DFT results

| formula | space group | case | functional | remark | result | measured |
|---|---|---|---|---|---|---|
| GeInSbS4 | #160 | at the lattice parameters of GeBiSbS4 | optB86b-vdW | doubtful: the gap is so narrow that the bands may be crossed or inverted | computed Eg 0.0 eV | - |
| Fe13Co3 | P4/mmm | +3% biaxial strain in the (001) plane | SevenNet-0 (machine-learned potential) | - | strain energy 9.192 meV/atom; average in-plane stress (tensile positive) 4.961 GPa | - |
| YGaAl2N4 | P-42m | +1.8% shear strain between [110] and [001] | TPSS | - | me* 0.23 m_e | - |
| ordered Cs0.5Na3.5FeO3 | #12 | - | PBE+U | - | E_f -1.5 eV atom⁻¹ | - |
| MnCoNi2 | #47 | uniaxial [100] strain of -2.4% | DFT (PBEsol) | - | atomic volume 11 A^3/atom | - |
| Ba2TiPbO6 | Amm2 | -1.5% uniaxial strain along [100] | MACE-MPA-0+D3(BJ) (machine-learned potential) | - | strain energy 1.730 meV/atom; uniaxial normal stress (compression negative) -2.483 GPa | - |
| TiTaVSi6 | #3 | uniaxial [010] strain of +2% | vdW-DF-cx | - | average DOS within approximately ±0.2 eV of the Fermi level 0.311 states/eV per atom | - |
| CuRh2O4 | #227 | +0.5% (001) biaxial strain | revPBE | doubtful | average DOS within approximately ±0.4 eV of the Fermi level 0.668 states/eV per atom | - |
| AlB2N2P | #8 | - | PET-OMat-S+D3(BJ) (machine-learned potential) | - | E_f -0.5 eV atom⁻¹ | - |
| MgGeN2 | #156 | +3% (0001) biaxial strain | PBE0 | - | computed Eg 1.8 eV | MgGeN2 (Pna21): band gap = 4.28 eV (film, optical transmittance) |
| Hf3Bi2S3 | #189 | - | MACE-MPA-0 (machine-learned potential) | - | isotropic shear modulus μ (Hill approximation) 30.47 GPa; aggregate Young's modulus Y (VRH) 79.26 GPa; elastic stiffness coefficient c11 133.6 GPa; elastic stiffness coefficient c12 66.02 GPa; elastic stiffness coefficient c13 50.16 GPa; elastic stiffness coefficient c33 61.18 GPa | - |
| hcp Zn | P63/mmc | +2% uniaxial strain along [0001] | PBE+D3(BJ) | - | average DOS within approximately ±0.2 eV of the Fermi level 0.188 states/eV per atom; uniaxial normal stress (compression negative) 2.915 GPa | - |
| ordered Hf0.25Zr0.75O2 | #21 | +1.5% (100) biaxial strain | DFT-LDA | - | wavenumber of the lowest-lying optical phonon at the Brillouin zone centre (negative if imaginary) 107.8 cm-1; mean electronic dielectric constant ε∞ 4.394; orientationally averaged refractive index in the long-wavelength limit 2.096 | - |
| Re3S4Se2 | - | two-dimensional (2D) nanosheet | DFT (PBE) | - | mean nearest-neighbour distance 2.413 Å; separation of the outermost nuclei along the surface normal 3.439 Å; lattice constant a 3.153 Å; b 17.07 Å; mean bond length between the Re site and its 6 nearest neighbours 2.457 Å | - |
| NiAuZn2Ge2 | #160 | - | PET-OMat-S (machine-learned potential) | without LO-TO splitting | highest Γ-point phonon frequency 250 cm-1 | - |
| Sb2CoFeO6 | #146 | - | DFT (PBE) | - | magnetic moment 0.5 Bohr magnetons per atom | - |